Compound	Symmetry	System	observed	Theory	Remark	Result
LaPO4	P21/c	-	volume = 12.66 Å³/atom (diffraction)	BEEF-vdW	-	volume per atom 13 Å³/atom
zinc-blende BP	F-43m	-	zone-centre LO phonon = 829 cm⁻¹ (zincblende)	RPBE	-	highest vibrational frequency at Γ including longitudinal-transverse optical splitting 794 cm⁻¹; long-wavelength LO phonon frequency ω_LO 794 cm⁻¹
C14 LaOs2	-	-	a = 5.419, c = 9.083 Å (MgZn2 type (C14))	PBE0	-	a-axis lattice constant 5.288 Å; cell length c 9.413 Å
CuCd(SeO3)2	P21/c	-	-	BEEF-vdW	-	calculated direct band gap 1.03 eV
BaSn5	P6/mmm	-	a = 5.37, c = 7.097 Å (hexagonal, single crystal, 300 K, single-crystal X-ray diffraction)	optB88-vdW	-	a-axis lattice constant 5.463 Å; cell length c 7.138 Å
alpha-BeH2	Ibam	-	-	HSEsol	-	polycrystalline shear modulus G 28.0 GPa; isotropic Young's modulus 63.3 GPa; isotropic Poisson's ratio 0.130; single-crystal elastic constant C11 54.4 GPa; single-crystal elastic constant C12 2.6 GPa; single-crystal elastic constant C13 3.4 GPa
NaCl-type CsF	-	-	bulk modulus = 23.5 GPa (rock-salt)	AM05	-	bulk modulus K 22 GPa
orthorhombic YFeO3	Pnma	-	-	PBE	the highest of several in any direction	long-wavelength LO phonon frequency ω_LO 545 cm⁻¹
cubic Sc2O3	Ia-3	-	band gap = 6.3 eV	revTPSS	-	calculated direct band gap 4.03 eV
PbCu2O2	C2/c	on the r2SCAN structure	band gap = 1.7 eV (powder, optical measurement)	PBE0	-	calculated direct band gap 2.42 eV
Na7Co2O6	C2/c	-	-	RPBE	in its own antiferromagnetic order	net magnetic moment μ 0.0 μB per atom
KSbSe2	P-1	-	-	LDA	-	calculated direct band gap 1.22 eV
K3CdB5O10	P21/c	-	-	HSE06+D3	-	a-axis lattice constant 7.474 Å; cell length b 18.750 Å; cell length c 8.309 Å; angle between the a and c axes 120.23 deg
BeAlSiO4(OH)	P21/c	-	static permittivity = 6.64 (a mean over directions, by parallel-plate capacitance, on a single crystal)	r2SCANh	-	static dielectric constant κ 6
gahnite (ZnAl2O4)	-	-	-	HSE06	-	high-frequency dielectric constant ε_∞ 3.13
CaGeO3 perovskite	Pnma	-	CaGeO3 (triclinic, P-1): formation enthalpy = -1285.3 kJ/mol, or -2.6642 eV/atom (298 K)	PBE	-	formation energy -2.2 eV atom⁻¹